Computed values

Task: estimate the r2SCAN result for Ga replacing Al (GaAl) (4-fold site) in orthorhombic La2Pd4ZnAl3 (space group C222, orthorhombic) (1/9 substitution).
Answer: DOS near EF (about ±0.4 eV) 0.631 states/eV per atom

Q: What does HSE06 give for rhombohedral AgCuF6 (space group R-3, rhombohedral) (remark: doubtful: it includes the strain energy of another functional's geometry)?
A: The E_form is -1.2 eV atom⁻¹.

Experimentally, InSe (P63/mmc) has a band gap of 1.34 eV (single crystal, 17 K, optical absorption edge).
Q: What does HSE06+D3(BJ) give for beta-InSe?
A: The computed max. energy gap near EF is 1.215 eV and the computed gap between the highest occupied and lowest unoccupied levels is 1.215 eV.

Task: estimate the LDA result for Ga replacing Ge (GaGe) in wurtzite-stannite Cu2HgGeS4 (1/4 substitution) (remark: doubtful: it includes the strain energy of another functional's geometry).
Answer: energy of substitution -0.7 eV

Q: What does HSE06 give for the (001) surface of LaVO4 (space group I41/a) (14.8 Å film)?
A: The mean nearest-neighbour distance is 1.829 Å, the film thickness measured between the outermost atomic centers is 13.66 Å and the min. internuclear distance is 1.671 Å.

Task: estimate the r²SCAN+rVV10 result for orthorhombic HfMoO4 (100) (space group Cmmm, orthorhombic) (6.7 Å thin film).
Answer: WF 5.1 eV

Task: estimate the r2SCAN result for Si replacing Ge (SiGe) (3-fold site) in monoclinic Ca3Pt2Rh2Ge4 (space group C2/m, monoclinic) (1/12 substitution).
Answer: DOS near EF (about ±0.4 eV) 0.371 states/eV per atom

Q: What does r2SCAN give for V substituting for Ti in TiNi4Cu3 (space group Fmmm) (1 in 4)?
A: The unit cell dimension a is 5.148 Å, the b is 5.151 Å, the c lattice constant is 13.59 Å, the avg. dopant–NN distance (12 neighbors) is 2.494 Å and the volumetric strain based on volume per atom is -0.613 %.

Task: estimate the HISS result for trigonal CoAu2AgIn (11-20) (space group P3m1, trigonal) (8.7 Å thin film) (remark: doubtful: the cells may differ in a second way, such as a distortion that only some of them made, so their differences needn't come from the stated change).
Answer: WF 4.5 eV

Task: estimate the r2SCAN result for Sb replacing Sn (SbSn) in hexagonal YRh2Sn (space group P63/mmc, hexagonal) (1/8 substitution).
Answer: unit cell dimension a 4.453 Å, c lattice constant 9.004 Å, avg. dopant–NN distance (6 neighbors) 2.666 Å and volumetric strain based on volume per atom -0.029 %

Task: estimate the HSE06 result for rhombohedral Sr2P (11-20) (space group R-3m, rhombohedral) (8.8 Å thin film) (remark: doubtful: the gap is so narrow that the bands may be crossed or inverted).
Answer: computed band gap 0.1 eV

Q: What does PBEsol give for Cl replacing S (Cl(S)) (3-fold site) in trigonal V3Ag2SbS6 (space group P31m, trigonal) (1/18 substitution)?
A: The energy of substitution is 0.1 eV.

Task: estimate the r²SCAN-L result for Sc2ZrZn (space group P4/mmm).
Answer: DOS near EF (about ±0.2 eV) 1.066 states/eV per atom

Q: What does PBEsol give for tetragonal Ti3MnPd4 (space group P4/mmm, tetragonal)?
A: The lowest optical-branch frequency at the BZ center (negative for an imaginary mode) is 63.54 1/cm.

Task: estimate the r2SCAN result for tetragonal CoPt4 (110) (space group I4/m, tetragonal) (12.9 Å thin film).
Answer: magnetic moment 0.7 μ_B/atom

Task: estimate the PBEsol result for N replacing O (NO) (site 2 of 2) in rhombohedral SrNi4O8 (space group R-3m, rhombohedral) (1/16 substitution).
Answer: unit cell dimension a 5.616 Å, c lattice constant 17.58 Å, avg. dopant–NN distance (3 neighbors) 1.857 Å and volumetric strain based on volume per atom -0.491 %